crystal; symmetry; system; functional; remark; result; experimental value
monoclinic PbZn3Hg2S5Se; Cm, No. 8; -; PET-MAD-S 1.6 (machine-learned potential); -; lowest ω_opt(Γ) (< 0 if imaginary) 12.87 cm^-1; -
hexagonal Ti2ZnN; P63/mmc, No. 194; -; HISS; -; calculated band-gap energy 0.0 eV; -
trigonal RbPtO6Cl; P312, No. 149; +1% [0001] uniaxial strain, lateral dimensions fixed; r2SCAN meta-GGA; -; calculated direct gap Eg,dir 2.267 eV; -
monoclinic Ag2SiSe3; P21/c, No. 14; -; GGA-PBEsol; doubtful; static dielectric constant κ 13; -
B2 CoGa; -; -; r2SCAN meta-GGA; -; average volume per atom 12 Å³ per atom; volume = 11.92 Å³/atom (diffraction)
monoclinic Sr2ThLi2Te5; C2/m, No. 12; -; HSE06 hybrid DFT; -; "calculated direct gap Eg,dir 1.728 eV; directionally averaged hole effective mass (harmonic mean) 0.422 m_0"; -
orthorhombic HfTaNi4Si4; Cmmm, No. 65; -; r2SCAN meta-GGA; without LO-TO splitting; highest-frequency Γ mode without LO–TO splitting 545 cm^-1; -
ZrSSe; P21/m; +0.75% biaxial strain in the (100) plane; PET-OMAD-S+D3(BJ) (machine-learned potential); -; "elastic strain energy 1.000 meV atom⁻¹; mean in-plane stress σ∥ (positive = tensile) 1.001 GPa"; -
tetragonal PtRuNi2Si2; P4mm, No. 99; -; PET-OMat-S (machine-learned potential); -; "isotropic shear modulus μ (Hill approximation) 73.59 GPa; Young's modulus (Voigt–Reuss–Hill average) 198.1 GPa; single-crystal elastic constant C11 253.0 GPa; single-crystal elastic constant C12 194.7 GPa; single-crystal elastic constant C13 172.5 GPa; single-crystal elastic constant C33 357.3 GPa"; -
tetragonal VNi3; I4/mmm, No. 139; in the TaNi3 lattice; OFR2; doubtful: the average over energy may be far from the value at the Fermi level itself, and can even change the other way; DOS near EF (about ±0.2 eV) 0.744 states/eV per atom; -
tetragonal Al3PAs2; I-4m2, No. 119; under 3 GPa pressure; vdW-DF3-opt1; -; average volume per atom 21 Å³ per atom; -
hexagonal Au2Cu3In; P-62m, No. 189; -; HSE06 hybrid DFT; doubtful: it includes the strain energy of another functional's geometry; enthalpy of formation -0.1 eV/atom; -
orthorhombic TaPt5; Cmmm, No. 65; under 4 GPa pressure; EAM (force field); without LO-TO splitting; highest-frequency Γ mode without LO–TO splitting 166 cm^-1; -
cubic Y4AsN3; Pm-3m, No. 221; -; vdW-DF2; -; ΘD (elastic) 495.5 K; -
Zr2CrMn2Fe; C2/m; -; r2SCAN meta-GGA; doubtful; "DOS near EF (about ±0.4 eV) 0.763 states/eV per atom; degree of spin polarisation around EF 12.83 %; frequency of the highest optical mode at Γ in the computed cell 325.0 cm^-1; highest spin magnetic moment among all atomic sites 3.062 μ_B; formation energy referenced to the R-3m phases of Zr2CrMn3 and Zr2CrFe3 -7.436 meV atom⁻¹"; -
orthorhombic TaMoN2; Cmc21, No. 36; -; GGA-PBEsol; -; K0 367 GPa; -
CuCrO2; Cmcm; -3% uniaxial strain along [100]; PET-OMat-S (machine-learned potential); doubtful; "elastic strain energy 6.371 meV atom⁻¹; uniaxial tensile stress (negative in compression) -5.836 GPa"; -
trigonal In2GaAl3Sb6; P31m, No. 157; -; GGA-PBEsol; -; K0 50 GPa; -
VTe2; P-3m1; +3.6% shear strain between [1-100] and [0001]; HISS; -; net spin moment 0.5 μ_B/atom; -
WAu5; Cmmm; -; SCAN+rVV10; doubtful: it includes the strain energy of another functional's geometry; enthalpy of formation 0.4 eV/atom; -
monoclinic Ca2Ga2Al2Se7S; Pm, No. 6; -; GGA-PBEsol; doubtful; directionally averaged hole effective mass (harmonic mean) 1.087 m_0; -
ScIn2AlN4; R-3m; +2.4% biaxial strain in the (0001) plane; HSE06 hybrid DFT; -; calculated band-gap energy 2.7 eV; -
tetragonal Co3CuAl2; P4mm, No. 99; -; GGA-PBEsol; -; net spin moment 0.4 μ_B/atom; -
Mg2InAl3O8; R-3m; -; r2SCAN meta-GGA; -; "lowest ω_opt(Γ) (< 0 if imaginary) 150.1 cm^-1; mean phonon thermal conductivity κph at a temperature of 300 K 22.11 W m-1 K-1; lattice thermal conductivity perpendicular to the c axis at room temperature 19.10 W m-1 K-1; c-axis lattice thermal conductivity at room temperature 28.13 W m-1 K-1; direction-averaged lattice contribution to the thermal conductivity at room temperature with every element isotopically pure 22.29 W m-1 K-1"; -
trigonal NbPtS2Se2; P-3m1, No. 164; -; rVV10; -; enthalpy of formation -0.7 eV/atom; -
tetragonal CdGe4Te5; I4/mmm, No. 139; in the CdSn4Te5 lattice; PET-OMat-S (machine-learned potential); without LO-TO splitting; highest-frequency Γ mode without LO–TO splitting 155 cm^-1; -
rhombohedral InGa2BP4; R3m, No. 160; in the InGa2BAs4 lattice; optB88-vdW; doubtful: the gap is so narrow that the bands may be crossed or inverted; calculated band-gap energy 0.1 eV; -
Mn4Fe3Ni; P4/mmm; -; MEAM (force field); -; "single-crystal elastic constant C44 103.8 GPa; VRH Poisson's ratio 0.338; polycrystalline longitudinal sound velocity 5.437 km s⁻¹; polycrystalline shear wave velocity 2.693 km s⁻¹; ΘD (elastic) 393.8 K"; -
Rb4Li2BiSb; Amm2; +1.5% uniaxial strain along [001]; HSE12; -; lowest ω_opt(Γ) (< 0 if imaginary) 42.30 cm^-1; -
trigonal LiBiCl6; P312, No. 149; -; GGA-PBEsol; doubtful; me* 0.30 m_0; -
trigonal La2AgIn3; P3m1, No. 156; under 4.5 GPa pressure; r2SCAN meta-GGA; -; DOS near EF (about ±0.2 eV) 0.163 states/eV per atom; -
tetragonal WMoSi4; P4/nmm, No. 129; -; r2SCAN meta-GGA; -; enthalpy of formation -0.4 eV/atom; -